Calculated properties

inverse spinel nickel cobaltite in Imma by PBE+U -> heat of formation -1.27 eV per atom
MgZnO2 in Pmn21, +1% biaxial strain in the (001) plane by PBEsol -> calculated E_g 1.70 eV; vs measured: Mg0.5Zn0.5O (alloy): band gap = 4.5 eV (film, metastable solid solution)
GeSb₂Se₂Te₂, freestanding sheet by LDA -> calculated lowest direct bandgap 0.534 eV
In₄GaAs₅ in Imm2, shear strain of +1.5% between the [010] and [100] directions by LDA -> calculated E_g 0.00 eV; vs measured: In0.8Ga0.2As (alloy, zinc blende, F-43m): band gap = 0.51 eV (film, 300 K, photoluminescence)
HfSnGe4Si2O16 in Cm, -3% biaxial strain in the (100) plane by PBEsol -> strain energy 29.25 meV per atom, average of the two in-plane principal stresses (tension taken as positive) -15.72 GPa
rutile TiO2 in P42/mnm, +3% biaxial strain in the (110) plane by GW (G0W0 from PBE) -> calculated E_g 3.03 eV; vs measured: unstrained TiO2 (rutile, P42/mnm): band gap = 3.0 eV (direct)
InS, sheet, +0.8% biaxial strain in its plane by HSE06 -> ionization energy 6.89 eV
Ge₃Si₅ in Amm2, under biaxial strain of -2% in the (100) plane by HSE06@PBE (remark: doubtful: the step to a band edge, which was taken from another method's bands, may not hold here) -> calculated E_g 0.58 eV
rubidium trisulfide (Rb₂S₃) in Cmc2₁ by HSE06@PBE -> calculated lowest direct bandgap 2.414 eV
ZrNb₂H₄ in I4₁/a by MACE-MPA-0 (machine-learned potential) -> bulk modulus 179 GPa
Hg6PBi in P-6m2 by PBE+D3(BJ) -> heat of formation 0.26 eV per atom
CaIn in Pm-3m, +2% uniaxial strain along [111] by PBE -> electronic density of states near the Fermi level (within about 0.2 eV) 0.505 states/eV per atom, ⟨v_F⟩ 8.711 10⁵ m/s, strain energy 2.392 meV per atom, tension-positive uniaxial stress 1.366 GPa
MnAl in Pm-3m, on the lattice of MnZn by PBE -> mean nearest-neighbor separation 2.620 angstrom, mean distance d_avg of the 8 nearest atoms from the Al site 2.620 angstrom
MgZnSc₄O₈ in F4̄3m by MACE-MPA-0 (machine-learned potential) -> bulk modulus 149 GPa
PbSnZr₂O₆ in P4/mmm by MACE-MPA-0 (machine-learned potential) -> volume 14.8 Å3/atom
ZnSnO₂ in P4mm, at p = 3 GPa by PBE+D2 -> conduction-band effective mass 0.47 m0